DFT results

r²SCAN run on La2Si in Pnma, no. 62 finished: V/N = 30.3 A^3/atom
HSEsol run on LiAgTe in F-43m, no. 216 finished: V/N = 23.1 A^3/atom
r²SCAN run on Cs2TaVN4 in F-43m, no. 216 finished: V/N = 19.8 A^3/atom
r²SCAN run on TaWC2 in P63/mmc finished: V/N = 10.7 A^3/atom
r²SCAN+rVV10 run on InAl2Sb3 in P6_3mc, no. 186 finished: V/N = 30.9 A^3/atom
vdW-DF3-opt2 run on ZrPtSn in F-43m finished: V/N = 21.6 A^3/atom
r²SCAN+rVV10 run on CoNi2Bi2S2 in C2/m finished: V/N = 17.8 A^3/atom
r²SCAN run on InMo2O4 in P-6m2, no. 187 finished: V/N = 15.6 A^3/atom
r²SCAN run on TcAl in P4/mmm, no. 123 finished: V/N = 14.3 A^3/atom
r²SCAN run on Ti2Co3Ni3 in P-6m2 finished: V/N = 11.5 A^3/atom
HSE run on MgZnSiO4 in P4_122, no. 91 finished: V/N = 9.5 A^3/atom
r²SCAN+rVV10 run on rock-salt SnTe in Fm-3m, no. 225 finished: V/N = 31.7 A^3/atom; vs experiment: volume 31.11 Å³/atom (diffraction)
r²SCAN run on ThCu4Ag in F-43m finished: V/N = 15.7 A^3/atom
r²SCAN run on NaLi3Hf2N4 in P3m1 finished: V/N = 11.1 A^3/atom
r²SCAN+rVV10 run on RbGe4Nb16Te16 in P4/m, no. 83 finished: V/N = 28.7 A^3/atom
r²SCAN+rVV10 run on Tl(IO3)(SeO4) in P1, no. 1 finished: V/N = 14.2 A^3/atom